| compound | space group | experimental value | method | remark | result |
|---|---|---|---|---|---|
| BaZrO3 | R-3 | BaZrO3 (Pm-3m): volume 14.73 Å³/atom (diffraction) | r²SCAN | - | volume 16.4 Å³ per atom |
| tetragonal Zn3MgSe4 | No. 121 | - | derived from a search for surface states (r²SCAN) | may differ on a face or cut of like energy | fraction of the bulk semilocal band gap retained at the surface 99 % |